[DFT-HSE06] FeGdO₄ (I4₁/amd): computed direct gap Eg^dir = 1.99 eV
[DFT-r2SCAN] Ga₂GeS (I4̄2d): G = 38.4 GPa, Young modulus = 96.2 GPa, Poisson ratio = 0.25, density = 4.59 g/cm³, modulus of hydrostatic compression = 64.6 GPa, universal anisotropy index A^U = 0.58
[DFT-r2SCAN] SiO₂ (Pnnm): shortest Si–O distance = 1.61 Å
[DFT-r2SCAN] Mo₂SiP (Imm2): N(EF) = 0.51 per eV per atom
[DFT-r2SCAN] AgSe (C2/m): E_form = -0.07 eV atom⁻¹
[r²SCAN+U] FeCu₂Rb₃Cl₉ (C2/m): net magnetic moment μ = 0.00 Bohr magnetons per atom
[r²SCAN+U] CuTlF₅ (C2/c): avg. Bader vol. (Tl) = 14.9 Å^3, avg. Bader vol. (Cu) = 8.8 Å^3, avg. Bader vol. (F) = 15.2 Å^3
[DFT-r2SCAN] L12 Pd₃Yb: V/N = 16.9 A^3/atom [measured: volume = 16.56 Å³/atom (diffraction)]
[DFT-r2SCAN] Ba2Ga3Al4Sn (P-4m2): ε2^inter(0.5 eV) = 28, ε2^inter(0.75 eV) = 28, ε2^inter(1 eV) = 21, ε2^inter(1.25 eV) = 22, ε2^inter(1.5 eV) = 26, ε2^inter(2 eV) = 29
[DFT-r2SCAN] Ru2Rh3Pt2 (C2/m): V/N = 14.1 A^3/atom
[r²SCAN+rVV10] GdAs (Fm-3m): Gd 5d orbital occupancy per atom = 2.0, Gd 4f orbital occupancy per atom = 7.1, DOS-weighted average of E − EF over occupied Gd 4f states = -5.03 eV, As 4s orbital occupancy per atom = 1.5, DOS-weighted average of E − EF over occupied As 4s states = -10.17 eV, As 4p orbital occupancy per atom = 3.9
[DFT-r2SCAN] La₂SiN₃ (Cmce): hyperbolic bandwidth = 0.00 eV, mean interband ε″ (800–2500 nm) = 8.8
[DFT-r2SCAN] PtPd₅Sr₄P₆ (Immm): absorption cross section per particle volume (C_abs/V) for a small sphere immersed in water, 400 to 700 nm = 16 μm²/μm³, absorption cross section per particle volume (C_abs/V) for a small sphere immersed in water, 700 to 1350 nm = 9.4 μm²/μm³
[r²SCAN+rVV10] Tl2PbSiO4 (Pmn21): Pb 6p orbital occupancy per atom = 1.1, occupied Pb 6p band center relative to the valence band maximum = -3.68 eV, Si 3p orbital occupancy per atom = 0.9, occupied Si 3p band center relative to the valence band maximum = -4.39 eV, O 2p orbital occupancy per atom = 5.0, occupied O 2p band center relative to the valence band maximum = -3.03 eV
[DFT-r2SCAN] TaAl (P21/m): V/N = 16.6 A^3/atom
[DFT-r2SCAN] Al₂InRh₃ (P4/mmm): real part of the dielectric function at 633 nm = 0.47, imaginary part of the dielectric function at 633 nm = 17
[DFT-r2SCAN] ZnFe₂ (P3̄m1): avg. Bader vol. (Fe) = 12.1 Å^3, avg. Bader vol. (Zn) = 12.0 Å^3
[r²SCAN+U+rVV10 shifted to the HSE06 gap] SnMnTlBr₆ (P312): long-wavelength refractive index = 2.24, clamped-ion dielectric permittivity ε(∞) = 5.03, index of refraction at 589 nm = 2.16, optical anisotropy Δn in the long-wavelength limit = 0.088, Δn(589 nm) = 0.111, optical absorption edge at 1 μm⁻¹ (direct transitions only) = 0.90 eV
[r²SCAN+rVV10] La4TeSeS2 (P2/m): unscreened Drude plasma frequency ħω_p = 2.67 eV, unscreened plasma energy (minimum over polarisation directions) = 1.65 eV, lowest bulk plasmon energy = 11.29 eV, plasmonic quality factor −ε1/ε2 at 633 nm = 0.76, solar absorptance at zero transmittance = 48 %, luminous transmittance of a 10 nm thick film = 75 %
[DFT-r2SCAN] ZrRh4Al5 (P4/mmm): maximum ρλ over the transport axes = 29.8 ×10⁻¹⁶ Ω m²
[DFT-r2SCAN] Sn₂Zn₂Ca₂Ba (R3̄m): E_form = -0.53 eV atom⁻¹
[r²SCAN+rVV10] C₁₈H₆Mn₃O₁₂ (P2₁/c): energy above the hull (EAH) = 182 meV/atom, atomisation energy per atom = 5.81 eV atom⁻¹, density = 2.50 g/cm³
[DFT-r2SCAN] SrNi2Sb2 (I4/mmm): ε2^inter(0.5 eV) = 26, ε2^inter(0.75 eV) = 14, ε2^inter(1 eV) = 9.7, ε2^inter(1.25 eV) = 17, ε2^inter(1.5 eV) = 15, ε2^inter(2 eV) = 13
[DFT-r2SCAN] Ru₂LaB₆ (Immm): real part of the dielectric function at 633 nm = 0.92, imaginary part of the dielectric function at 633 nm = 22